## ordered Sn₀.₂₅Si₀.₇₅ (Pmn2₁)
HSE06 results
calculated smallest valence-to-conduction band gap at the same k-point: 0.823 eV

## Cd2SSe (P4/nmm)
r2SCAN results
calculated smallest valence-to-conduction band gap at the same k-point: 1.078 eV

## YAlGa₂N₄ (Cm), with the lattice vectors of YScGa₂N₄
HSEsol results
calculated smallest valence-to-conduction band gap at the same k-point: 2.107 eV

## ScNbO₄ (scandium niobate) (P4̄m2)
MS2 results
calculated smallest valence-to-conduction band gap at the same k-point: 2.509 eV
observed: ScNbO4 (monoclinic wolframite-type, P2/c): band gap = 4.8 eV (powder, UV-vis diffuse reflectance)

## Cd₃SeTe₂ (P3m1)
PBEsol+D3 results
calculated smallest valence-to-conduction band gap at the same k-point: 0.382 eV

## zinc-blende GaP (F-43m), -3% biaxial strain in the (001) plane
PBEsol+D3(BJ) results
calculated smallest valence-to-conduction band gap at the same k-point: 1.981 eV
observed: unstrained GaP (F-43m): smallest direct gap = 2.77 eV (298 K, spectroscopic ellipsometry)

## Mg₅ZnO₆ (P2/m), [001]–[100] shear strain: +1.5%
r2SCAN results
calculated smallest valence-to-conduction band gap at the same k-point: 4.342 eV

## ordered Ge₀.₁Si₀.₉ (I4̄m2), uniaxial [100] strain of +1.6%
PBE0 results
calculated smallest valence-to-conduction band gap at the same k-point: 1.575 eV

## NaTcO₄ (sodium pertechnetate) (I4₁/a), external pressure of 3 GPa
PBEsol results
calculated smallest valence-to-conduction band gap at the same k-point: 2.727 eV

## ZrI₄ (zirconium tetraiodide) (P2/c), uniaxial [100] strain of -1.2%
HSE06 results
calculated smallest valence-to-conduction band gap at the same k-point: 2.606 eV

## PbSnI₄ (R3̄m)
r2SCAN+rVV10 results
calculated smallest valence-to-conduction band gap at the same k-point: 2.198 eV

## Pb3Hf2SnO9 (P4mm)
PBE results
calculated smallest valence-to-conduction band gap at the same k-point: 2.582 eV

## YLuSi2O7 (C2)
HSE06@PBE results
calculated smallest valence-to-conduction band gap at the same k-point: 6.617 eV

## ordered AlP₀.₅As₀.₅ (R3m), -3% equibiaxial strain in (0001)
HSE06@PBE results
calculated smallest valence-to-conduction band gap at the same k-point: 2.828 eV

## GeSi7 (Amm2)
r2SCAN results
calculated smallest valence-to-conduction band gap at the same k-point: 0.851 eV

## InGa₂P₃ (Cmc2₁), uniaxial [100] strain of +2%
HSE06@PBE results
calculated smallest valence-to-conduction band gap at the same k-point: 1.734 eV

## LiGaS₂ (lithium gallium sulfide) (P3̄m1), -1.5% equibiaxial strain in (0001)
GW (G₀W₀@PBE) results
calculated smallest valence-to-conduction band gap at the same k-point: 3.111 eV
observed: unstrained LiGaS2 (Pna21): band gap = 4.15 eV

## hexagonal boron nitride, uniaxial [0001] strain of -2.4%
PBE0@PBE results
calculated smallest valence-to-conduction band gap at the same k-point: 5.394 eV
observed: BN (hexagonal (h-BN), P63/mmc): smallest direct gap = 6.45 eV (film, doped, 300 K, photocurrent excitation spectroscopy)

## Li₂TaNbO₆ (R3), uniaxial [0001] strain of +3.6%
HSE06@PBE results
calculated smallest valence-to-conduction band gap at the same k-point: 5.431 eV

## Br₂Cl₃F₃ (Cm)
HSE06@PBE results
calculated smallest valence-to-conduction band gap at the same k-point: 3.173 eV

## NaCsGeF₆ (F4̄3m)
GW (G₀W₀@PBEsol) results
calculated smallest valence-to-conduction band gap at the same k-point: 10.34 eV

## LiNbO2 (P63/mmc)
LDA results
calculated smallest valence-to-conduction band gap at the same k-point: 1.643 eV

## Sn2SiGeO8 (P1)
PBE0 results
calculated smallest valence-to-conduction band gap at the same k-point: 5.039 eV

## beta-Si3N4 (P63/m), +2% uniaxial strain along [0001], other dimensions held
HSE06 results
calculated smallest valence-to-conduction band gap at the same k-point: 5.705 eV
observed: unstrained Si3N4 (c (cubic), Fd-3m): band gap = 4.8 eV

## pyrochlore lutetium titanate
PW91 results
calculated smallest valence-to-conduction band gap at the same k-point: 2.550 eV

## Ba2TiSnO6 (P4/mmm), -3% biaxial strain in the (110) plane
GLLB-SC results
calculated smallest valence-to-conduction band gap at the same k-point: 3.845 eV

## CaMg₇Si₄ (P4̄3m)
HSEsol results
calculated smallest valence-to-conduction band gap at the same k-point: 0.777 eV

## zinc-blende cadmium telluride (F4̄3m), uniaxial [111] strain of -2.4%
GLLB-SC results
calculated smallest valence-to-conduction band gap at the same k-point: 1.237 eV
observed: unstrained CdTe (β, F-43m): band gap = 1.44 eV (300 K)

## CuF₂ (cupric fluoride) (Pbca), uniaxial [100] strain of -0.5%
rVV10 results
calculated smallest valence-to-conduction band gap at the same k-point: 0.960 eV

## ordered LiCl₀.₅Br₀.₅ (P3m1)
HSE06 results
calculated smallest valence-to-conduction band gap at the same k-point: 6.395 eV

## SnTi2O6 (C2)
B3LYP+D3(BJ)-ATM results
calculated smallest valence-to-conduction band gap at the same k-point: 5.613 eV

## ordered NaCl₀.₅I₀.₅ (R3̄m)
HSE06@PBE results
calculated smallest valence-to-conduction band gap at the same k-point: 4.213 eV